Calculations on Co (Fm-3m) with r2SCAN meta-GGA yield a volume of 10.9 Å³/atom. Measurements on it find a volume of 11.13 Å³/atom (291 K, diffraction).
Calculations on Heusler TiNi2Ga (Fm-3m) with LAK yield a density of states within about 0.2 eV of the Fermi level of 0.801 states/eV per atom and a mean Fermi velocity of 2.956 10⁵ m/s.
Calculations on InGaSb2 (P3m1) with MS2 yield a volume of 31.4 Å³/atom.
Calculations on B2 cobalt monoaluminide (Pm-3m) with DFT (PBE) yield an elastic constant C44 of 141.2 GPa, a Poisson's ratio (Hill average) of 0.247, a longitudinal speed of sound in a polycrystal of 7.280 km/s, a transverse speed of sound in a polycrystal of 4.220 km/s and an elastic Debye temperature of 616.2 K. When it is measured, the Debye temperature is 630 K (calorimetric, adiabatic low-temperature calorimetry).
With DFT (PBEsol), we obtain for a sheet of PbSe (+2% biaxial strain in its plane) a mean electron mass of 0.12 m_e.
With DFT (PBE), we obtain for AuCu3-type LaBi3 a volume of 31.7 Å³/atom.
With DFT (PBEsol), we obtain for WCo3 (Pmmm) (spins ferromagnetic) a density of states within about 0.4 eV of the Fermi level of 1.113 states/eV per atom, a spin polarisation near the Fermi level of -23.59 % and a largest spin moment on one atom of 1.323 μB.
Calculations on pyrite-type palladium diselenide (under 3 GPa pressure) with DFT (PBEsol) yield a density of states within about 0.4 eV of the Fermi level of 0.550 states/eV per atom and an enthalpy relative to the octahedral (1T) structure of 37.06 meV/atom.
With DFT (PBE), we obtain for Fe2Ni (I4/mmm) (starting from orthorhombic Fmmm) a density of states within about 0.2 eV of the Fermi level of 0.795 states/eV per atom, a mean Fermi velocity of 3.584 10⁵ m/s, a largest spin moment on one atom of 2.644 μB and an energy relative to the I4/mmm structure of 0.00 meV/atom.
With DFT (PBEsol), we obtain for Si5C4Ge (R3m) (under 4 GPa pressure) (remark: doubtful: the cell's symmetry or starting geometry may have kept it from a lower structure) a density of states within about 0.2 eV of the Fermi level of 0.229 states/eV per atom.
With DFT-LDA, we obtain for LaCu2Si (R-3m) a density of states within about 0.2 eV of the Fermi level of 0.583 states/eV per atom and a mean Fermi velocity of 4.684 10⁵ m/s.
With DFT (PBE), we obtain for L12 Fe3Ni (Pm-3m) (-3.6% biaxial strain in the (111) plane) (remark: doubtful) a mean Fermi velocity of 2.487 10⁵ m/s.